crystal, space group, system, method, remark, result, expt.
CsAgCl2, #129, "neutral Ag vacancy (VAg), 32 atoms per supercell", r²SCAN, "doubtful: the moment doesn't fit the electron count, so bands are partly filled on this k-mesh", calculated widest band gap in the vicinity of the Fermi level 2.748 eV; calculated ε(lowest unoccupied) − ε(highest occupied) 0.000 eV, "undoped CsAgCl2 (Cmcm): optical gap 4.17 eV (powder, UV-vis spectrum)"
ScPt2Zn, #139, "neutral Pt-on-Zn antisite defect (PtZn), 32-atom supercell, referenced to the pure elements", HSE, doubtful: it includes the strain energy of another functional's geometry, E_f -0.28 eV, -
MgZrRh, #62, -, r2SCAN-L, -, average DOS within approximately ±0.4 eV of the Fermi level 0.627 states/eV per atom, -
HfZrSnS6, #146, "freestanding sheet, 3 ML", TASK, -, calculated direct band gap 1.873 eV, -
ordered CdS0.75Se0.25(010) surface, #12, 5.8 Å thick film, r²SCAN, -, average DOS within approximately ±0.2 eV of the Fermi level 0.264 states/eV per atom, -
RhAg2F8(100) surface, #12, 14.5 Å thick film, AM05, -, electron work function 6.91 eV, -
In4GaP2Sb3, #1, "Al incorporated on the In sublattice (AlIn) (site 1 of 4), substituted fraction x = 1/16", PBE0+SOC, -, calculated widest band gap in the vicinity of the Fermi level 0.940 eV; calculated ε(lowest unoccupied) − ε(highest occupied) 0.940 eV, -
Cs4CrSe2S2, #5, -, GGA-PBEsol, -, maximum local spin moment 1.912 Bohr magnetons; mixing energy relative to Cs4CrSe4 and Cs4CrS4 in the I-42m structure -0.336 meV/atom, -
Ta2WB2, -, "(100) film, about 12 Å thick (on the ordered crystal's own axes), with Ti for the outermost Ta", GGA-PBEsol, -, average DOS within approximately ±0.2 eV of the Fermi level 0.527 states/eV per atom, -
TaWN(100) surface, #129, 4.6 Å thick film, HSE12s, doubtful: it includes the strain energy of another functional's geometry, γ_surf 3.72 J/m2, -
LaCeCuO4, #63, -, GGA-PBEsol, -, spin polarization P close to the Fermi level 48.42 %; maximum local spin moment 0.444 Bohr magnetons, -
KTaN2(110) surface, #122, 8.2 Å thick film, sX-LDA, -, ionization potential 4.07 eV, -
ordered Zr0.6Ti0.4S2, #2, "N incorporated on the S sublattice (NS) (site 3 of 5), substituted fraction x = 1/20", rVV10, -, substitution energy E_sub 1.40 eV, -
ordered Sn0.25Si0.75, #1, "neutral Sn vacancy (VSn) (site 2 of 2), 32-atom supercell, Sn-rich conditions", r²SCAN, -, E_f 3.50 eV, -
ScCu4Sn, #216, "Co incorporated on the Cu sublattice (CoCu), substituted fraction x = 1/16", GAM, -, average DOS within approximately ±0.4 eV of the Fermi level 0.454 states/eV per atom, -
ordered GaAs0.875Sb0.125, #6, "Zn incorporated on the Ga sublattice (ZnGa) (site 3 of 8), substituted fraction x = 1/16", DFT-LDA, -, calculated ε(lowest unoccupied) − ε(highest occupied) 0.000 eV, -